Crystal, Symmetry, System, Functional, Remark, Result, expt.
ordered Sn0.5Ge0.5O2, Cmmm, +0.5% uniaxial strain along [100], rigid-ion Morse (force field), without LO-TO splitting, highest Γ-point phonon frequency 913 cm⁻¹, -
WReSSe3, P3m1, at 1 GPa, r²SCAN+rVV10, -, electronic DOS in a window of about ±0.2 eV centered on the Fermi energy 0.411 states/eV per atom; degree of spin polarisation around E_F 54.76 %; maximum local spin moment 0.770 μ_B, -
CsGeBr3 (cesium germanium bromide), Pm-3m, on the lattice of CsSnBr3, PBE, -, "calculated direct gap E_g,dir 1.171 eV", -
AuAg, Pm-3m, -, PBE+SOC, doubtful: it includes the strain energy of another functional's geometry, ΔH_f -0.01 eV atom⁻¹, "Ag0.5Au0.5 (alloy, Fm-3m): formation enthalpy = -0.95 kcal/mol, or -0.0412 eV/atom (solid solution)"
TiO2-II, Pbcn, -0.5% biaxial strain in the (001) plane, PBEsol, -, a-axis length 4.515 Å; unit-cell edge length b 5.473 Å; lattice parameter c 4.908 Å; crystallographic density D_x 4.374 g/cc; average nearest-neighbor distance 1.870 Å; min. O–1NN distance 1.870 Å, "TiO2 (Pbcn): a = 4.531, b = 5.501, c = 4.906 Å (powder, on the paper's own axes); unstrained TiO2 (srilankite, Pbcn): density = 4.37 g/cm³"
K3TaO8, I-42m, -, HSE06@PBE, -, calculated E_g 5.60 eV, -
CaTiO3, Amm2, -, GLLB-SC, -, average electron effective mass 0.88 m0, -
CsKMgSe2, P-4m2, -, HSE06@PBE, -, calculated E_g 2.49 eV, -
rock-salt TiN, Fm-3m, -, PBEsol, -, bulk modulus B_0 303 GPa, bulk modulus = 318 GPa (rock-salt)
AgSb3, Pm-3m, -, PBEsol, -, electronic DOS in a window of about ±0.2 eV centered on the Fermi energy 0.619 states/eV per atom, -
ZrTiO4, I-4m2, "+3% uniaxial strain along [001], other dimensions held", PBE, -, lowest Γ-point phonon frequency excluding acoustic modes (imaginary reported as negative) -186.6 cm⁻¹, -
ZrO2, P42/nmc, -, PBE, -, arithmetic mean of the Voigt and Reuss shear moduli 49.00 GPa; aggregate Young's modulus Y (VRH) 132.4 GPa; elastic tensor component C11 330.5 GPa; elastic tensor component C12 203.8 GPa; elastic tensor component C13 40.09 GPa, "Young's modulus = 200 GPa (tetragonal (Y-TZP), ceramic, yttria-stabilised); ZrO2 (monoclinic, P21/c): shear modulus = 97 GPa (polycrystal, extrapolated to zero porosity)"
anti-ThCr2Si2-type Er2BiO2, -, at 12 GPa, PBEsol, -, degree of spin polarisation around E_F -95.28 %; maximum local spin moment 2.717 μ_B, -
Fe3Mn6GeSi2, P-3m1, -1.5% biaxial strain in the (0001) plane, LAK, -, net magnetization 1.96 Bohr magnetons per atom, -
VN (vanadium nitride), P63/mmc, started as NiAs type, LDA, -, electronic DOS in a window of about ±0.2 eV centered on the Fermi energy 0.497 states/eV per atom; mean magnitude of the group velocity on the Fermi surface 2.750 10⁵ m/s, -
Pt2Pd2GeSi3, Pm, -1.2% uniaxial strain along [100], SCAN, -, electronic DOS in a window of about ±0.2 eV centered on the Fermi energy 0.256 states/eV per atom, -
FeCu2, Fm-3m, -, PET-OMat-S (machine-learned potential), -, ΔH_f 0.64 eV atom⁻¹, -
KCs3BrICl2, P4/mmm, +4.5% shear strain between [001] and [100], PBEsol, -, E_strain 0.957 meV atom⁻¹; stress in shear 0.153 GPa, -
Ba2ZrRuO6, C2/m, -, PBE, -, V/N 14.4 A^3/atom, -
ScSb (scandium antimonide), Fm-3m, on the lattice of ScBi, LDA+SOC, -, electronic DOS in a window of about ±0.2 eV centered on the Fermi energy 0.196 states/eV per atom; mean magnitude of the group velocity on the Fermi surface 5.861 10⁵ m/s, -
ordered Cd0.5Zn0.5Te, P3m1, -, GLLB-SC, -, calculated E_g 1.51 eV, -
TaP (tantalum phosphide), P-6m2, -, PET-OMAD-S (machine-learned potential), -, lowest Γ-point phonon frequency excluding acoustic modes (imaginary reported as negative) 364.5 cm⁻¹, -
Ge3N4 (germanium nitride), I-43d, -, PBE, -, V/N 11.6 A^3/atom, -
In2NSb, P3m1, -, PBE, -, electronic DOS in a window of about ±0.2 eV centered on the Fermi energy 0.362 states/eV per atom, -
Cs4HfSnCl12, R-3m, +3% biaxial strain in the (10-10) plane, PBEsol, -, "calculated direct gap E_g,dir 2.937 eV", -
Ge4STe3, Pm, +1% uniaxial strain along [001], HSE06, -, "calculated direct gap E_g,dir 0.736 eV", -
NdRh3C, Pm-3m, -, SevenNet-l3i5 (machine-learned potential), without LO-TO splitting, highest Γ-point phonon frequency 299 cm⁻¹, -
EuFe3Al2, P6/mmm, -, PBE+U, -, maximum local spin moment 6.730 μ_B, -
Ti2V3MoN6, P3m1, -, PBEsol, doubtful: it includes the strain energy of another functional's geometry, ΔH_f -1.29 eV atom⁻¹, -
CuBr, -, sheet, LDA, -, ionization potential (IP) 5.41 eV, -
BaSrTi2O6, Fm-3m, -3% uniaxial strain along [111], PBEsol, -, a-axis length 7.825 Å; crystallographic density D_x 5.782 g/cc; average nearest-neighbor distance 2.111 Å; min. Ba–1NN distance 2.732 Å; distance from Ba to its farthest first-shell neighbor 2.801 Å; mean transverse strain ε_trans 0.724 %, -
RuPt2NiSi4, Pm, -, revTPSS, doubtful: it includes the strain energy of another functional's geometry, ΔH_f -0.68 eV atom⁻¹, -